Calculated properties

Within DFT-HSE06, the zinc-blende BP(1 1 0) surface [F4̄3m] (8.0 Å film) is found to have a theoretical band gap of 1.40 eV. As measured, bulk BP (adamantine, F-43m) has a band gap of 2.0 eV (300 K).
A sheet of HfZrS4 [C2/m] (1 layer) was studied in PBE0@PBE, where its theoretical band gap equals 2.72 eV.
Within HSE06@PBE, the Ge1 Hf1 O4(101̄0) surface [P6₃mc] (5.2 Å film) is found to have a theoretical band gap of 2.94 eV.
the ordered AlP₀.₅As₀.₅(112̄0) surface [P3m1] (5.9 Å film) was studied in DFT-PBE, where its theoretical band gap equals 1.08 eV.
Within DFT-HSE06, the Ca1 Mg1 Te2(112̄0) surface [P3m1] (11.8 Å film) is found to have a theoretical band gap of 3.24 eV.
Hf1 O8 Si2 Sn1 [Immm] was studied in HSEsol, where its theoretical band gap equals 4.35 eV.
Within DFT-PBEsol, LaYO3 [P3m1] is found to have a theoretical band gap of 3.99 eV.
Within HSE06@PBE, the C1 La1 Li3 Se1(112̄0) surface [P3m1] (6.1 Å film) is found to have a theoretical band gap of 1.58 eV.
Within DFT-PBE, ordered Al₁.₅In₀.₅NAs [P3m1] is found to have a theoretical band gap of 0.00 eV.
Within PBE0@PBE, the Ag1 P1 S3(1 1 0) surface [C2/m] (22.6 Å film) is found to have a theoretical band gap of 3.30 eV.
ordered Ge₀.₂₅Si₀.₇₅ [C2/m] was studied in DFT-HSE06, where its theoretical band gap equals 1.12 eV.
Within DFT-PBE, the Al2 Ga1 Li3 O6(101̄0) surface [P31m] (13.9 Å film) is found to have a theoretical band gap of 1.79 eV.
Within DFT-PBEsol, the L12 Pt₃Zn(1 1 1) surface [Pm3̄m] (4.5 Å film) is found to have a theoretical band gap of 0.00 eV.
An isolated sheet of Te2 W1 was studied in revPBE, where its theoretical band gap equals 0.00 eV.
Within HSE06@PBE, the (010) surface of Ge2NPO [Cc] (12.4 Å film) is found to have a theoretical band gap of 2.21 eV.
the Al2 Ga1 N1 P2(1 0 0) surface [I4̄m2] (5.5 Å film) was studied in DFT-PBE, where its theoretical band gap equals 0.19 eV.
the chalcopyrite CuAlS₂(1 1 0) surface [I4̄2d] (9.4 Å film) was studied in DFT-HSE06, where its theoretical band gap equals 2.60 eV. In experiments on bulk CuAlS2 (I-42d), the band gap is 3.5 eV (optical absorption and thermoreflectance).
CdZnS2 [P3m1] was studied in DFT-PBEsol, where its theoretical band gap equals 1.32 eV.
Within rVV10, an isolated sheet of Hf1 Se2 Ta1 Te2 [Pm] (1 layer) is found to have a theoretical band gap of 0.00 eV.
Within vdW-DF2, Cr1 N4 Ti3 [P4/mmm] is found to have a theoretical band gap of 0.00 eV.
Within HSE06@PBE, Br2 Nb1 S2 [P1̄] is found to have a theoretical band gap of 2.36 eV.
Within WC, ordered Mg₂Si₀.₇₅Ge₀.₂₅ [Pm3̄m] is found to have a theoretical band gap of 0.21 eV.
Within HSE06@PBE, Hf5 N6 O3 Zr1 [Cm] is found to have a theoretical band gap of 3.17 eV.
The (010) surface of GaAlNP [Cm] (7.0 Å film) was studied in HSE06@PBE, where its theoretical band gap equals 1.81 eV.
ordered GeSe₀.₅S₀.₅ [Pm] was studied in rev-vdW-DF2, where its theoretical band gap equals 0.24 eV. In the lab, GeSe0.5S0.5 (alloy, Pnma) shows a band gap of 1.38 eV (polarised absorption and photoreflectance).
A (100) surface slab of As1 In3 P1 Sb1 (about 9 Å thick ({100} on the underlying tetragonal axes), with Bi for the outermost As) was studied in HSE06@PBE, where its theoretical band gap equals 0.71 eV.
Within HSE06@PBE, an isolated sheet of Mg1 O4 Sn3 [Amm2] (2 layers) is found to have a theoretical band gap of 2.03 eV.
An isolated sheet of 2H-GaS (4 layers) was studied in PBE+D3(BJ), where its theoretical band gap equals 1.77 eV. Experimentally, GaS (2H hexagonal, P63/mmc) has a band gap of 2.7 eV (few layers, 5 layers, spectroscopic imaging ellipsometry).
SbI3F8 [P-1] was studied in r²SCAN+D3(BJ)-ATM, where its theoretical band gap equals 1.96 eV.
Within optB88-vdW, an isolated sheet of P1 Te3 Zn1 [C2/m] (1 layer) is found to have a theoretical band gap of 0.58 eV.
Within optB88-vdW, ordered Si₀.₂₅Ge₀.₇₅ [P4̄m2] (remark: doubtful: the gap is so narrow that the bands may be crossed or inverted) is found to have a theoretical band gap of 0.13 eV.
the hexagonal BaCl₂(101̄0) surface (13.9 Å film) was studied in DFT-PBE, where its theoretical band gap equals 4.76 eV.